First-principles data

Cu3 S2 Se2 Ta1 (space group Cmm2, #35) / PBE0 / computed smallest direct gap: 3.808 eV
Ge1 O7 Sc2 Si1 (space group Cm, #8) / GW (G0W0@PBE) / computed smallest direct gap: 7.190 eV
tungsten disulfide (space group P6_3/mmc, #194), under +3% shear between [11-20] and [0001] / PBE+D3(BJ) / computed smallest direct gap: 1.834 eV; vs experiment: WS2 (P63/mmc): smallest direct gap = 1.97 eV (roughly, as the A exciton's energy, at an unstated temperature, by spectroscopic ellipsometry, on exfoliated multilayer flakes)
magnesium hafnate (space group R3c, #161) / SCAN / computed smallest direct gap: 5.914 eV
rocksalt thallium iodide, (001)-plane biaxial strain: +1%, cell clamped out of plane / DFT (r2SCAN) / computed smallest direct gap: 2.619 eV; vs experiment: unstrained TlI (Cmcm): band gap = 2.8 eV
YScAlN3 (space group P3m1), +1% biaxial strain in the (0001) plane / GW (G0W0@PBE) / computed smallest direct gap: 2.347 eV
Al2 Se1 Te1 (space group R3m, #160) / HSE06@PBE / computed smallest direct gap: 1.990 eV
RbBSe3 (space group P21/c), -0.8% biaxial strain in the (100) plane / DFT (r2SCAN) / computed smallest direct gap: 1.992 eV
CaMnSe2 (space group I41/amd) / hybrid DFT (HSE06) / computed smallest direct gap: 2.916 eV / largest spin moment on one atom: 4.541 μB
F6 Hg1 Pt1 (space group R-3m, #166), in the PbPtF6 lattice / GLLB-SC / computed smallest direct gap: 1.956 eV
hexagonal diamond silicon (space group P6_3/mmc, #194) / GW (G0W0@PBE) / computed smallest direct gap: 1.593 eV; vs experiment: Si (phase not stated): smallest direct gap = 3.4 eV (4.2 K, at the Γ point)
Zn3InGaO6 (space group R3m), +3.6% biaxial strain in the (0001) plane / DFT (PBEsol) / computed smallest direct gap: 0.949 eV
N8 Si3 Sn3 (space group R3, #146) / DFT (r2SCAN) / computed smallest direct gap: 1.982 eV
montroydite (mercuric oxide) / revPBE+D3(BJ) / computed smallest direct gap: 1.488 eV
O5 Ta1 V1 (space group Cm, #8), uniaxially strained by +4.5% along [100] / DFT (PBE) / computed smallest direct gap: 1.672 eV
Hg1 Se1 Te2 Zn2 (space group I-4m2, #119) / TASK / computed smallest direct gap: 1.322 eV